First-principles data

[r2SCAN] SrYO (space group P1̄): lattice parameter a = 3.997 Å, b-axis lattice constant = 7.842 Å, unit cell dimension c = 12.80 Å
[r2SCAN] Fe3Ge (space group Fm-3m): DOS near E_F (about ±0.4 eV) = 0.717 states/eV per atom, spin polarisation of the electronic states near the Fermi level = -42.70 %, maximum local spin moment = 2.631 Bohr magnetons; vs experiment: Fe3Ge (Pm-3m): ordered moment 2.2 μB (for Fe, magnetization and Mossbauer spectroscopy)
[r2SCAN] ScHfAu4 (space group C2/m), (010) surface, 5.3 Å film: mean nearest-neighbour distance = 2.784 Å, film thickness measured between the outermost atomic centers = 3.496 Å, minimum distance between any two atoms = 2.773 Å
[N12] Nb₃CN₂ (space group P6̄2m), (101̄0) facet, 4.4 Å thick film: electron work function = 3.42 eV
[PBEsol] β-uranium disilicide (space group P6/mmm), (112̄0) facet, 8.0 Å thick film: mean nearest-neighbour distance = 2.509 Å, film thickness measured between the outermost atomic centers = 6.099 Å, minimum distance between any two atoms = 2.292 Å
[HSE06] BaAu₂Ga₂ (space group P4/nmm): DOS near E_F (about ±0.4 eV) = 0.472 states/eV per atom
[HSE06] La₆In₂Sb (space group P6̄2m), (101̄0) facet, 15.1 Å thick film: DOS near E_F (about ±0.2 eV) = 1.180 states/eV per atom
[r2SCAN] CsKO8Cl2 (space group R-3m): elastic stiffness c44 = 12.08 GPa, isotropic Poisson ratio (VRH) = 0.334, longitudinal acoustic velocity (polycrystalline average) = 2.939 km s⁻¹, shear sound speed (polycrystalline) = 1.467 km s⁻¹, Debye temperature derived from elastic moduli = 190.8 K
[HSEsol] LaSnO (space group P4/nmm), (100) facet, 10.1 Å thick film: calculated band-gap energy = 0.00 eV
[SevenNet-l3i5 (machine-learned potential)] SrAl₂Ge₂O₈ (space group P3̄): bulk modulus B = 81 GPa
[PET-OMAD-S (machine-learned potential)] chalcopyrite silver aluminum sulfide, Pb-for-Ag substitution, 1 out of 8: substitution energy = 0.85 eV
[MGGAC] Cd₆SSe₅ (space group Cmmm), neutral H interstitial, 24-atom host supercell: DOS near E_F (about ±0.4 eV) = 0.070 states/eV per atom
[PBEsol] ordered Mg₀.₂Hg₀.₈Te (space group Cm), Br-for-Te substitution (site 5 of 5), 1 out of 15 (remark: doubtful): substitution energy = -0.46 eV
[HSE06] Cs₂AuMnBr₆ (space group I4/mmm), (100) facet, 15.4 Å thick film: surface energy = 0.08 J m⁻²
[PET-MAD-S 1.6+D3(BJ) (machine-learned potential)] ordered YSc₀.₅In₀.₅N₂ (space group R3m), Al-for-In substitution, 1 out of 4: substitution energy = -1.75 eV
[r2SCAN] Y₄HfRh₅ (space group P4/mmm): lattice parameter a = 3.339 Å, unit cell dimension c = 17.40 Å, density = 8.979 g/cm³, mean nearest-neighbour distance = 2.888 Å, minimum distance between any two atoms = 2.800 Å
[r2SCAN] Ba₃TiFe₂O₉ (space group P3̄m1), neutral Li interstitial, 30-atom cell, chemical potentials of the pure elements: E_form = -1.21 eV
[PBEsol] Zr₄CoPd (space group P4/mcc): DOS near E_F (about ±0.4 eV) = 1.135 states/eV per atom
[r2SCAN+D3(BJ)-ATM] Ba₃SiO₅ (tribarium silicate) (space group I4/mcm), B-for-Si substitution, 1 out of 8: total magnetization of the cell = 1 Bohr magnetons, maximum local spin moment = 0.078 Bohr magnetons
[HSE06] PtS2 (space group Fd-3m), (001) surface, 7.5 Å film: ionization energy = 5.97 eV
[LDA] YHfZn₆ (space group P6̄m2): DOS near E_F (about ±0.4 eV) = 0.428 states/eV per atom
[PBEsol] NbVMo2B4 (space group Amm2): bulk modulus B = 305 GPa
[PBEsol] Sn₃Si₁₁ (space group I4̄m2), neutral Si-on-Sn antisite (site 1 of 2), supercell of 28 atoms, under tin-rich conditions: E_form = -0.48 eV
[r2SCAN] NbNi₇ (space group P6̄m2): lattice parameter a = 5.048 Å, unit cell dimension c = 4.077 Å